Simulation summary

| formula | symmetry | case | method | remark | highest optical phonon frequency at Γ [1/cm] | expt. |
|---|---|---|---|---|---|---|
| LuAgNb4O12 | P-1 | - | PET-MAD-S 1.6 (machine-learned potential) | without LO-TO splitting | 954 | - |
| zinc blende GaN | F-43m | - | DFT-PBE | without LO-TO splitting | 517 | highest zone-centre phonon 552 cm⁻¹ |
| Ba2ZrSnO6 | P4/mmm | ε_biax = +1.5% in the (100) plane | DFT-PBEsol | without LO-TO splitting | 655 | - |
| MgB2ZrO6 | R-3 | - | DFT-PBEsol | without LO-TO splitting | 1217 | - |
| ordered TiNCl0.5Br0.5 | Pmm2 | +1.5% (001) biaxial strain, out-of-plane dimension fixed | MACE-MPA-0+D3(BJ) (machine-learned potential) | without LO-TO splitting | 549 | - |
| TeSe3 | P4/mmm | under uniaxial strain of +1.6% in the [001] direction, other dimensions fixed | DFT-r2SCAN | without LO-TO splitting | 157 | - |
| Y3TlZnP4 | P-43m | - | SevenNet-0 (machine-learned potential) | without LO-TO splitting | 292 | - |
| ordered CoGe0.25Si0.75 | Pmc2_1 | - | GFN1-xTB (tight binding) | doubtful: it relaxed to a cell whose proportions differ from the given one's by over 8%; without LO-TO splitting | 411 | - |
| As2Se3 | C2/m | - | vdW-DF-cx | without LO-TO splitting | 241 | - |
| Zn5Se2Te3 | Cm | - | PET-OMAD-S (machine-learned potential) | without LO-TO splitting | 214 | - |
| ordered Zr0.5Ti0.5Ge | Pmmn | - | PET-OMAD-S (machine-learned potential) | without LO-TO splitting | 297 | - |
| Pb2SnTiO6 | P4mm | - | DFT-PBEsol | without LO-TO splitting | 749 | - |